1. Rh5Co [P4/mmm]: DFT (PBEsol) mean atomic volume 13.0 Å3/atom
2. Ru4Rh2NiAl7 [C2/m], at 12 GPa: MACE-MPA-0 (machine-learned potential) mean atomic volume 12.7 Å3/atom
3. CuBeSe2 [#122]: DFT (PBEsol) mean atomic volume 18.3 Å3/atom
4. CO2 [#62]: PET-MAD-S 1.6+D3(BJ) (machine-learned potential) mean atomic volume 14.2 Å3/atom [expt.: CO2 (Pa-3): volume = 14.82 Å³/atom (150 K, diffraction)]